Calculated properties

A tellurium-on-beryllium substitution (TeBe) in B3 beryllium selenide (1 in 27) was studied in mBEEF (remark: doubtful: it includes the strain energy of another functional's geometry), where its substitutional energy equals 5.61 eV. A neutral vacancy on the selenium sublattice (VSe) (site 5 of 5) in trigonal TaSn₄Se₁₀ (P3̄m1) (45-atom cell, from the pure elements) was studied in HSE06+D3(BJ) (remark: doubtful: it includes the strain energy of another functional's geometry), where its energy of formation equals 1.44 eV. Within HSE06, monoclinic Pb₄Cd₂Sn₂AsTe₇ (Cm) (far pair) is found to have a theoretical HOMO-LUMO energy gap ΔEHL of 0.000 eV. Within PET-OMat-S+D3(BJ) (machine-learned potential), a neutral vacancy on the lutetium sublattice (VLu) (site 1 of 2) in orthorhombic lutetium(III) telluride (Fddd) (40-atom cell, Te-rich) is found to have an energy of formation of 2.13 eV. tetragonal Zr₄CuGa (P4/mcc) was studied in MACE-MPA-0 (machine-learned potential) (remark: without LO-TO splitting), where its ω_max(Γ) equals 181 cm^-1. A neutral vacancy on the palladium sublattice (VPd) (site 2 of 4) in tetragonal Y₂ZrPd₉ (P4/mmm) (24-atom cell, from the pure elements) was studied in PBEsol, where its energy of formation equals 1.64 eV. IrCuAl2 (Cmme) was studied in r2SCAN, where its lattice parameter a equals 5.073 Å, its b-axis length equals 8.055 Å and its c-axis length equals 5.203 Å. Experiment gives it a = 5.065 Å (X-ray powder diffraction, on the paper's own axes). Within r2SCAN, tetragonal CaZr₄Zn₅ (P4/mmm) is found to have a density of states within about 0.2 eV of the Fermi energy of 0.353 states/eV per atom.